First-principles data

Formula, Space group, System, Theory, Remark, Result, measured
Rb2Mn3HfF12, #166, -, PBE+U, -, largest on-site spin moment 4.670 μ_B, -
zinc-blende silver iodide, -, -, PET-OMAD-S (machine-learned potential), -, mean atomic volume 33.8 Å³ per atom, volume 34.31 Å³/atom (diffraction)
TiRuO3, R3c, -, MACE-MPA-0 (machine-learned potential), -, mean atomic volume 10.4 Å³ per atom, -
InNaSe, #123, -, WC, doubtful, density of states within about 0.2 eV of the Fermi energy 0.336 states/eV per atom, -
Cd4Se3Te, #156, -, DFT-PBEsol, -, formation energy per atom -0.50 eV per atom, -
Mn, Fm-3m, -, DFT-PBEsol, -, mean atomic volume 10.4 Å³ per atom, Mn (I-43m): volume 12.20 Å³/atom (diffraction)
InGa2N3, #156, +1% biaxial strain in the (0001) plane, DFT-PBEsol, -, mean atomic volume 12.9 Å³ per atom, -
Nb3ZrC2, #8, -, PET-OMat-S (machine-learned potential), -, polycrystalline shear modulus in the Voigt-Reuss-Hill approximation 66.06 GPa; polycrystalline Young's modulus (Hill) 176.4 GPa; Poisson's ratio (Hill) 0.335; polycrystalline longitudinal sound velocity 6.039 km s⁻¹; polycrystalline transverse sound velocity 3.007 km s⁻¹; θ_D^el 408.0 K, -
WMo3S4Se4, #156, -1% biaxial strain in the (0001) plane, MACE-MPA-0+D3(BJ) (machine-learned potential), -, energy relative to the unstrained structure 3.409 meV/atom; avg. in-plane stress (+ = tension) -2.957 GPa, -
Al4TeSe2S, #156, -, DFT-HSE06, -, computed minimum direct band gap 2.138 eV, -
layered perovskite Sr2MoO4, I4/mmm, +1.2% uniaxial strain along [100], DFT-PBEsol, -, unit-cell edge length c 12.80 Å; D_calc 5.723 g/cm³; nearest-neighbor distance averaged over all atoms 2.119 Å; min. Mo–1NN distance 1.936 Å; longest Mo–neighbour distance in the first coordination sphere 2.092 Å; average Poisson strain -0.282 %, "unstrained Sr2MoO4 (K2MgF4 type, I4/mmm): a = 3.92, c = 12.84 Å"
CsScPBr, #160, -, MACE-MPA-0 (machine-learned potential), -, bulk modulus K 32 GPa, -
HfO2, I41/amd, on the lattice of TiO2, DFT-PBEsol, without LO-TO splitting, ω_max(Γ) 890 cm-1, unstrained HfO2 (P21/c): highest zone-centre phonon 773 cm⁻¹ (Raman scattering)
Ni2PAsS2, #4, "+2% biaxial strain in the (001) plane, other dimensions held", PET-OMat-S (machine-learned potential), -, energy relative to the unstrained structure 8.637 meV/atom; avg. in-plane stress (+ = tension) 4.446 GPa, -
Ba2BiNbO6, #25, -, rVV10, doubtful, CBM effective mass 3.23 m₀, -
SbFeO3, #160, +1.5% uniaxial strain along [0001], DFT-r2SCAN, -, lattice parameter a 5.623 Å; unit-cell edge length c 7.227 Å; D_calc 5.679 g/cm³; nearest-neighbor distance averaged over all atoms 1.940 Å; min. Fe–1NN distance 1.918 Å; longest Fe–neighbour distance in the first coordination sphere 1.918 Å, -
MgHgSeTe, #25, -, DFT-PBEsol, -, computed band-gap energy 0.42 eV, -
Ti4AlC2Sn, #187, +6.75% shear strain between [11-20] and [0001], PET-OMat-S (machine-learned potential), -, energy relative to the unstrained structure 20.09 meV/atom; shearing stress (τ) 6.354 GPa, -
TiTaRu2, #123, +3% shear strain between [100] and [001], DFT-PBEsol, -, nearest-neighbor distance averaged over all atoms 2.634 Å; min. Ru–1NN distance 2.616 Å; longest Ru–neighbour distance in the first coordination sphere 3.265 Å, -
SnCSi2O8, C2, -0.75% biaxial strain in the (001) plane, DFT-PBE, -, CBM effective mass 0.67 m₀, -
Mg3Zn3S5Se, #156, -, revPBE, doubtful: it includes the strain energy of another functional's geometry, formation energy per atom -1.05 eV per atom, -
Ba2CoGa3, #69, -, DFT-PBE, -, mean atomic volume 27.7 Å³ per atom, -
Mo6AlGe, #200, -, PET-MAD-S 1.6 (machine-learned potential), -, polycrystalline shear modulus in the Voigt-Reuss-Hill approximation 124.8 GPa; polycrystalline Young's modulus (Hill) 306.7 GPa; elastic tensor component C11 393.7 GPa; elastic tensor component C12 85.76 GPa; elastic tensor component C44 108.4 GPa; Poisson's ratio (Hill) 0.229, -
Mn2P2O7 (manganese(II) pyrophosphate), #14, +0.8% biaxial strain in the (001) plane, DFT (LDA), not the ground state; doubtful, computed band-gap energy 1.16 eV, -
GeWO5, #51, -, CHGNet 0.3.0 (machine-learned potential), -, lowest Γ-point phonon frequency excluding acoustic modes (imaginary reported as negative) -182.8 cm-1, -
ScGe2SbS5, #156, -, DFT (LDA), -, hole conductivity effective mass (directional harmonic mean) 0.514 m₀, -
La2NiVO6, #123, -, MACE-MPA-0 (machine-learned potential), -, lowest Γ-point phonon frequency excluding acoustic modes (imaginary reported as negative) -57.31 cm-1, -
Mn6PtNi5, #10, -, DFT-PBE, -, mean atomic volume 12.9 Å³ per atom, -
Ge2HfZrO6, #107, at 6 GPa, DFT (LDA), -, CBM effective mass 0.50 m₀, -
NiSi2, Fm-3m, +3.6% shear strain between [001] and [110], DFT-PBEsol, -, lowest Γ-point phonon frequency excluding acoustic modes (imaginary reported as negative) 295.4 cm-1, -
CaMnN2, #194, +1.5% biaxial strain in the (11-20) plane, DFT-PBE, -, lattice strain Δd/d_0 of the (11-20) planes -0.777 %, -
Ag2CdPb, #225, -, PET-OMat-S (machine-learned potential), -, mean atomic volume 22.2 Å³ per atom, -